DFT results

r²SCAN predicts that a (102)-oriented surface of ordered CuGa0.5Al0.5Te2 (I-4) has a surface energy of 0.4 J/m2. r²SCAN+rVV10 predicts that a (001)-oriented surface of Ga2MgSe4 (P2/m) has an ionisation energy of 6.3 eV. a learned potential, on slabs that it relaxed and DFT didn't predicts that Li12SiCl16 (I-43m) (face: (1 0 0)) has an area-weighted surface energy of the Wulff shape (MLIP-relaxed slabs, no DFT relaxation) of 0.14 J/m2, an area fraction of the dominant facet family in the Wulff shape (MLIP-relaxed slabs, no DFT relaxation) of 97 %, an equilibrium morphology flatness from MLFF-optimised slabs without DFT re-optimisation of 1, an elongation of the equilibrium crystal shape from slabs relaxed with a machine-learned potential rather than DFT of 1, a sphericity of the equilibrium crystal shape from slabs relaxed with a machine-learning potential rather than DFT of 0.81 and an area fraction of {100} facets in the Wulff shape (MLIP-relaxed slabs, no DFT relaxation) of 97 %. r²SCAN gives Zr2HfSi (P4_2/n) an average volume per atom of 20 Å³/atom. r²SCAN predicts that GaFe2B2 (Cmcm) has a total magnetic moment per atom of 0.0 μB/atom. r²SCAN+U gives Ca2Ti5O9 (Pmm2) a D_calc of 4.10 g/cc and an energy above the convex hull of competing phases of 158 meV atom⁻¹. r²SCAN gives AlReSi (P4/nmm) a D_calc of 9.89 g/cc, an energy above the convex hull of competing phases of -126 meV atom⁻¹ and a cohesive energy of 5.79 eV atom⁻¹. HSE06 predicts that Sc2Ba3O5F2 (I4mm) has a total magnetic moment per atom of 0.0 μB/atom. r²SCAN gives AgTaW3S8 (P63/mmc) a heat of formation of -0.9 eV atom⁻¹. r²SCAN gives Ni2La (P6/mmm) a mean E_vac for a set of vacancies of 1.76 eV. r²SCAN predicts that a (110)-oriented surface of GaY4Te3 (P4_122) has a r2SCAN energy change on adsorption of NH3 without dissociation of -1.10 eV. r²SCAN+rVV10 gives a (0001)-oriented surface of TaInS2 (P-6m2) (remark: perhaps lowered by a distortion) a surface energy of 0.5 J/m2. HSE06 gives BeCdTe2 (I-42d) a theoretical E_gap of 2.7 eV. r²SCAN, against HSE06's band edges gives Be substituting for B (BeB) in NaKCsBP2 (P4/nmm) a dopant acceptor ionisation energy from the valence-band edge of 0.94 eV and a depth of the defect's deepest level from the nearer band edge of 0.94 eV. the RPA on the rivals' mixture (on r²SCAN's orbitals) gives MgZnZrSiN4 (Pc) a ΔE_RPA relative to the competing phase mixture of 133 meV atom⁻¹. r²SCAN predicts that Zr3NbMoMnGe3 (Immm) has a mean E_vac for a set of vacancies of 2.54 eV. r²SCAN predicts that Mo2AgNa3O8 (R-3m) has a total magnetic moment per atom of 0.0 μB/atom. DD-RSH-CAM with r²SCAN's spin-orbit coupling predicts that Cd8K16Te15 (P1) has a theoretical E_gap of 2.5 eV. r²SCAN gives BaSrCaH2S2 (I4mm) a heat of formation of -1.6 eV atom⁻¹. G0W0@r²SCAN gives WMoO6 (P21) a theoretical fundamental band gap from G₀W₀ of 3.28 eV. r²SCAN predicts that a (0001)-oriented surface of Sn2GaHf4N2 (P6_3/mmc) has a surface energy of 0.1 J/m2. r²SCAN gives anatase HfO2 an average volume per atom of 14 Å³/atom. In experiments on HfO2 (P21/c), the volume is 11.53 Å³/atom (diffraction). GGA-PBEsol predicts that a (103)-oriented surface of MnCe2N3 (Immm) has a surface energy of 1.6 J/m2. HSE06 gives stibnite-type BiSbSe3 a theoretical smallest direct gap of 1.45 eV and a theoretical fundamental gap including spin–orbit effects of 1.00 eV. HSE06+D3 gives ZnAlSbSe (R3m) a theoretical smallest direct gap of 1.02 eV, a theoretical fundamental gap including spin–orbit effects of 0.80 eV, a D_calc of 4.82 g/cc and an energy above the convex hull of competing phases of 30 meV atom⁻¹. HSE06 predicts that TiAu2MgO4 (C2/m) has a total magnetic moment per atom of 0.0 μB/atom. r²SCAN predicts that a (012)-oriented surface of Ti3GaTl9O12 (P2_1) has a surface energy of 0.2 J/m2. r²SCAN gives CoZr3RbP2S2 (R-3m) a heat of formation of -1.5 eV atom⁻¹. r²SCAN+rVV10 gives a (001)-oriented surface of ordered CsMg0.7Zn0.3As (P-4m2) a semilocal EA of 0.51 eV and an ionization energy (IE) calculated with a semilocal XC functional of 1.38 eV. r²SCAN, against HSE06's band edges gives Na substituting for Cd (NaCd) in CdLaCsTe3 (Cmcm) an E_A − E_V of 0.42 eV and a depth of the defect's deepest level from the nearer band edge of 0.42 eV. r²SCAN+rVV10 gives Ca3ThN3 (Pm-3m) a surface energy γ of the lowest-energy face in its most stable termination of 0.81 J/m2 and an electron work function for the energetically most favorable surface orientation and termination of 2.83 eV. r²SCAN predicts that TiBBi (Cmmm) has a total magnetic moment per atom of 0.0 μB/atom.